At the PET-OMAD-S (machine-learned potential) level, Li<sub>2</sub>PbPAs (#99) shows a volume of 21 Å³/atom.
When unstrained CuGaSe2 (I-42d) is measured, the volume is 21.76 Å³/atom (293 K, diffraction). According to PET-MAD-S 1.6 (machine-learned potential), CuGaSe<sub>2</sub> (#123) (uniaxial [001] strain of +3%) has a volume of 18 Å³/atom.